Simulation summary

## AuBSe2 (I-42d)
DFT-PBEsol results
volume per atom: 18.7 Å3/atom

## YNiIn (C2/m)
DFT (r2SCAN) results
volume per atom: 20.7 Å3/atom

## ordered Sn<sub>0.25</sub>Si<sub>0.75</sub>O<sub>2</sub> (C2), (001)-plane biaxial strain: +4.5%
DFT-PBEsol results
volume per atom: 17.0 Å3/atom

## C<sub>22</sub>H<sub>14</sub>N<sub>2</sub> (P2<sub>1</sub>/c), at a pressure of 3 GPa
PBEsol+D3 results
volume per atom: 7.7 Å3/atom
experiment: C22H14N2 (P21/c) at ambient pressure: volume = 9.59 Å³/atom (293 K, diffraction)

## SrPdTe (I4<sub>1</sub>md)
vdW-DF2 results
volume per atom: 30.1 Å3/atom

## Ni<sub>3</sub>Pt<sub>4</sub>Cu (P4/mmm)
DFT (r2SCAN) results
remark: doubtful
volume per atom: 13.2 Å3/atom

## Ag2TeCl6 (R-3), -1% biaxial strain in the (11-20) plane
rev-vdW-DF2 results
volume per atom: 25.1 Å3/atom

## Mn<sub>2</sub>Mo<sub>2</sub>Cr<sub>3</sub>Ru (Pmmm), at a pressure of 3 GPa
DFT-PBEsol results
remark: doubtful
volume per atom: 12.5 Å3/atom